Hf2ZrCu [P4/mmm]
functional: SevenNet-0 (machine-learned potential)
elastic stiffness constant C44: 21.01 GPa
ν (Hill average): 0.422
longitudinal wave velocity of the polycrystalline aggregate: 3.754 km s⁻¹
polycrystalline transverse sound velocity: 1.377 km s⁻¹
Debye temperature from elastic constants: 171.7 K

Ge3N4 [P31c], +2.4% uniaxial strain along [11-20], other dimensions held
functional: DFT-PBEsol
remark: without LO-TO splitting
highest phonon wavenumber at q = 0 (without LO–TO splitting): 855 cm^-1
measured: unstrained Ge3N4 (Fd-3m): highest zone-centre phonon = 854 cm⁻¹ (polycrystal, Raman)

orthorhombic Sr2CuPdCl8 [Fmmm, #69]
functional: hybrid DFT (HSE06)
remark: not the ground state; doubtful: two programs disagree under PBEsol
largest local spin magnetic moment μ_spin: 0.654 μB

tetragonal Ti2CuAl5 [P4/mmm, #123]
functional: PET-OMAD-S (machine-learned potential)
B0: 103 GPa

cubic FeNi2Ge [Fm-3m, #225]
functional: rMGGAC
electronic DOS in a window of about ±0.2 eV centered on the Fermi energy: 0.602 states/eV per atom
mean Fermi velocity ⟨vF⟩: 4.253 10⁵ m/s
spin polarisation in the vicinity of the Fermi level: -40.80 %
largest local spin magnetic moment μ_spin: 3.191 μB

monoclinic RbAgZnS2 [C2/c, #15]
functional: DFT (r2SCAN)
remark: without LO-TO splitting
highest phonon wavenumber at q = 0 (without LO–TO splitting): 332 cm^-1

orthorhombic Sn3GeSi2 [Imm2, #44]
functional: r2SCAN+rVV10
cell volume per atom: 27.4 Å³ per atom

orthorhombic AlGa2NAs2 [Imm2, #44], uniaxially strained by +2.25% along [100]
functional: DFT (r2SCAN)
lowest optical-branch frequency at the BZ center (negative for an imaginary mode): 75.00 cm^-1

orthorhombic HfIrSi2 [Pmn21, #31]
functional: PET-OMat-S (machine-learned potential)
GH: 53.51 GPa
E_VRH: 145.7 GPa
ν (Hill average): 0.362
longitudinal wave velocity of the polycrystalline aggregate: 4.617 km s⁻¹
polycrystalline transverse sound velocity: 2.149 km s⁻¹
Debye temperature from elastic constants: 290.2 K

tetragonal ScAlN2 [I41/amd, #141], -1.5% biaxial strain parallel to (110)
functional: hybrid DFT (HSE06)
computed direct band gap: 2.022 eV
ΔE vs. the undeformed cell: 8.511 meV/atom
⟨σ∥⟩ (tension positive): -9.137 GPa

cubic CdSrMgMoO6 [F-43m, #216]
functional: DFT (r2SCAN)
formation energy from the elements: -2.32 eV per atom

orthorhombic WTi3C4 [Amm2, #38]
functional: DFT-PBEsol
formation energy from the elements: -0.06 eV per atom

tetragonal Au4TeSe [P4mm, #99]
functional: rVV10
GH: 11.71 GPa
E_VRH: 31.17 GPa
elastic stiffness constant C11: 67.35 GPa
elastic stiffness constant C12: 27.83 GPa
elastic stiffness constant C13: 18.93 GPa
elastic stiffness constant C33: 32.46 GPa

hexagonal CaSe [P63/mmc, #194]
functional: DFT-PBEsol
cell volume per atom: 25.6 Å³ per atom

cubic Mg3Ga [Pm-3m, #221]
functional: DFT (LDA)
lowest optical-branch frequency at the BZ center (negative for an imaginary mode): 135.7 cm^-1

CaMg2P2 [P-3m1]
functional: DD-PBE0
computed VBM–CBM gap: 2.07 eV

monoclinic YLu2F3Br6 [C2/m, #12]
functional: r2SCAN+D3(BJ)
density: 4.870 g/cm3
mean nearest-neighbor separation: 2.436 angstrom
unit-cell edge length a: 5.857 angstrom
unit-cell parameter b: 12.94 angstrom
length of lattice vector c: 9.101 angstrom
cell angle beta (conventional cell): 105.5 deg

orthorhombic FrK3Br4 [Cmmm, #65]
functional: DFT-PBEsol
formation energy from the elements: -1.82 eV per atom

tetragonal Cs2HgTe2 [I4/mmm, #139]
functional: GW (G0W0@PBEsol)
computed VBM–CBM gap: 3.14 eV

rhombohedral Sc2Pd3In2 [R-3m, #166]
functional: N12
formation energy from the elements: -0.67 eV per atom

monoclinic GdGa3O6 [C2/m, #12]
functional: SevenNet-0 (machine-learned potential)
remark: doubtful: the cell and its end members may not have kept one structure
ΔE_mix vs. C2/m Ga2O3 and C2/m Gd2O3: 43.50 meV/atom

Hg5AuCu2 [I4/mmm]
functional: DFT (r2SCAN)
remark: doubtful: the cell and its end members may not have kept one structure
ΔE_mix vs. Pm-3m Au3Cu and Pm-3m Hg3Cu: 10.96 meV/atom

monoclinic Ca3Cd2Sb4 [C2/m, #12]
functional: hybrid DFT (HSE06)
computed VBM–CBM gap: 0.00 eV

KAlTe2 [C2]
functional: DFT (r2SCAN)
remark: doubtful
hole effective mass mh* harmonically averaged over directions: 1.771 mₑ